Computed values

tetragonal ordered In0.75Ga0.25P (I422, no. 97) (at 0.5 GPa) was studied in r2SCAN, where its volume equals 20.1 A^3/atom. Within PBEsol, monoclinic PdNi3Si4 (Pm, no. 6) (+0.75% biaxial strain in the (001) plane) is found to have a volume of 12.6 A^3/atom. Within PBE, Cs3RbCl4 (Cmmm) (Cmmm order with 33% unlike pairs) is found to have a volume of 35.9 A^3/atom. monoclinic GeSi2O6 (C2, no. 5) (+1.6% uniaxial strain along [001]) was studied in LDA, where its volume equals 12.2 A^3/atom. Mg2Cd4ZnHgTe8 (Imm2) (-1% biaxial strain in the (001) plane) was studied in CHGNet 0.3.0 (machine-learned potential), where its volume equals 34.9 A^3/atom. Ta3NbS10 (Pmm2) was studied in PBEsol, where its volume equals 24.0 A^3/atom. tetragonal SnSb2Te4 (I-4m2, no. 119) (-2% uniaxial strain along [001]) was studied in PBEsol, where its volume equals 32.0 A^3/atom. In experiments on unstrained SnSb2Te4 (R-3m), the volume is 31.94 Å³/atom (diffraction). Hf3ZrN2 (Amm2) (at 20 GPa) was studied in TPSS, where its volume equals 14.3 A^3/atom. Within SevenNet-l3i5 (machine-learned potential), tetragonal Pb2GaSbO6 (P4/mmm, no. 123) is found to have a volume of 13.0 A^3/atom. Within PET-OMat-S (machine-learned potential), rhombohedral RuNi (R-3m, no. 166) is found to have a volume of 12.5 A^3/atom. Within PBEsol, Y2Al3N5 (R-3m) is found to have a volume of 10.7 A^3/atom. Within r²SCAN+D3(BJ)-ATM, tetragonal Hf2SnSiO8 (I-4m2, no. 119) (+1.5% biaxial strain in the (100) plane) is found to have a volume of 12.1 A^3/atom. tetragonal TaGa3 (I4/mmm, no. 139) (at 6 GPa) was studied in PBE, where its volume equals 15.5 A^3/atom. Experiment gives TaGa3 (I4/mmm) at ambient pressure a volume of 16.05 Å³/atom (diffraction). Within MACE-MPA-0 (machine-learned potential), HfTiV2O8 (P2) (+0.8% biaxial strain in the (001) plane) is found to have a volume of 12.4 A^3/atom. hexagonal AlBNP (P-6m2, no. 187) (+1% uniaxial strain along [11-20]) was studied in PBE+D3(BJ), where its volume equals 14.2 A^3/atom. cubic CuCl (Fm-3m, no. 225) was studied in PBEsol, where its volume equals 15.9 A^3/atom. As measured, CuCl (P63mc) has a volume of 21.25 Å³/atom (diffraction).